La$_{2}$Fe$_{2}$O$_{3}$S$_{2}$ in I4/mmm; optB88-vdW; density of states within about 0.2 eV of the Fermi level 0.499 states/eV per atom; spin polarisation near the Fermi level -18.94 %; largest spin moment on one atom 3.225 μB; vs lab value: ordered moment 3.3 μB (anti-Sr2MnO2Mn2Sb2 type, tetragonal, for Fe, 1.8 K, neutron powder diffraction)
Sr$_{2}$InO$_{4}$ in I4/mmm; TPSS; density of states within about 0.2 eV of the Fermi level 1.015 states/eV per atom
MoNiGa in I4mm, with the lattice vectors of TaNiGa; r2SCAN meta-GGA; density of states within about 0.2 eV of the Fermi level 0.642 states/eV per atom; mean Fermi velocity 3.704 10⁵ m/s; Drude plasma energy (mean over directions) 4.675 eV; Drude plasma energy (in the basal plane) 5.048 eV; Drude plasma energy (along c) 3.820 eV; resistivity times mean free path, ρλ (mean over directions) 10.36 10⁻¹⁶ Ω m²
Ga$_{2}$AlN$_{2}$P in P3m1, under biaxial strain of -1% in the (11$\bar{2}$0) plane; HSE06 hybrid DFT; density of states within about 0.2 eV of the Fermi level 0.036 states/eV per atom